FePt3 (P63/mmc, No. 194) by PBEsol+DMFT → theoretical electronic band gap 0.00 eV
HfN4NbZr2 (11-20) (R-3m, No. 166), 6.4 Å thick film by HSE → theoretical electronic band gap 0.00 eV
AsPtSr (11-20) (P-6m2, No. 187), 6.4 Å thick film by r2SCAN+SOC → theoretical electronic band gap 0.00 eV [experiment: bulk AsPtSr (P63/mmc): band gap = 0 eV (a metal, no gap)]
Al5Co2Ni2Ru (11-20) (Cm, No. 8), 6.1 Å thick film by HSE → theoretical electronic band gap 0.00 eV
Ba2Bi (1 0 0) (I4/mmm, No. 139), 7.8 Å thick film by LDA → theoretical electronic band gap 0.00 eV
LiRbS2Zn (I-4m2, No. 119) by PBE0 → theoretical electronic band gap 4.32 eV
Bi2Cl2SSe (Pmc21, No. 26) by GW (G₀W₀@PBE) → theoretical electronic band gap 2.61 eV
MoTe2 (P-6m2, No. 187), 2D sheet, 1-layer-thick film by HISS → theoretical electronic band gap 1.51 eV [experiment: MoTe2 (2H, P63/mmc): optical gap = 0.96 eV (few layers, film, 3 layers, 8 K, FTIR transmittance)]
Mg4Cd3Hg3S2Se8 (Pm) by M06-SX → theoretical electronic band gap 1.51 eV
Au2In2Bi (Cmc21), (100) surface, 8.6 Å film by N12 → theoretical electronic band gap 0.00 eV
SbScSr (1 0 0) (P4/nmm, No. 129), 9.0 Å thick film by WC → theoretical electronic band gap 0.00 eV
NbPd8 (I4/mmm), (100) surface, 4.1 Å film by HSE → theoretical electronic band gap 0.00 eV
CoMn2Ni (1 0 0) (I-4m2, No. 119), 5.2 Å thick film by HSE → theoretical electronic band gap 0.00 eV
Al3Zn (0 1 0) (C2/m, No. 12), 5.6 Å thick film by GGA-PBEsol → theoretical electronic band gap 0.00 eV
CsSe3Sn (P-1, No. 2) by HSEsol → theoretical electronic band gap 2.00 eV
Rh2PtIn (I4/mmm), (100) surface, 6.0 Å film by HISS → theoretical electronic band gap 0.00 eV